At the PET-OMat-S (machine-learned potential) level, TaNbO5 (P21/m, No. 11) (8 GPa) shows a V/N of 14 Å^3/atom. According to DFT-PBEsol, SnBeSe2 (R-3m, No. 166) has a V/N of 20 Å^3/atom. According to DFT-PBEsol, CsTlTiBr6 (P3m1, No. 156) has a V/N of 32 Å^3/atom. At the MACE-MPA-0+D3(BJ) (machine-learned potential) level, SnGeO4 (Pmn21) (+3% uniaxial strain along [100]) shows a V/N of 11 Å^3/atom. At the DFT-r2SCAN level, Ge2Sb2Te5 (Cm, No. 8) ((100) plane strained biaxially by +2.4%) shows a V/N of 33 Å^3/atom. At the RPBE level, LiCaGaP2 (I-4m2) shows a V/N of 20 Å^3/atom. According to PET-OMat-S (machine-learned potential), Cu4BN2Cl (P4/mmm) has a V/N of 12 Å^3/atom. According to DFT-r2SCAN, Co4GeSi3 (P21, No. 4) has a V/N of 11 Å^3/atom. According to PET-OMat-S (machine-learned potential), IrCo (Pm, No. 6) ((010) plane strained biaxially by -2%) has a V/N of 13 Å^3/atom. At the DFT-PBE level, TaMo3N4 (P2/m, No. 10) shows a V/N of 10 Å^3/atom. According to DFT-PBEsol, ReTaAs3 (Cm, No. 8) ((100) plane strained biaxially by +1%) has a V/N of 18 Å^3/atom. At the PBE+D3(BJ) level, MgZnO2 (R-3m, No. 166) ((0001) plane strained biaxially by -1%) shows a V/N of 9 Å^3/atom. According to PET-OMat-S (machine-learned potential), GaAsP2Se6 (P21, No. 4) ((100) plane strained biaxially by +2%) has a V/N of 29 Å^3/atom. According to SevenNet-l3i5 (machine-learned potential), MgAlLuO4 (I4mm, No. 107) has a V/N of 11 Å^3/atom. At the MACE-MPA-0 (machine-learned potential) level, ε-NbN (P63/mmc, No. 194) (initial structure: P63/mmc) shows a V/N of 11 Å^3/atom. Experimentally, NbN (Fm-3m) has a volume of 10.47 Å³/atom (diffraction). At the DFT-r2SCAN level, LiBiSe3 (R-3c, No. 167) shows a V/N of 26 Å^3/atom.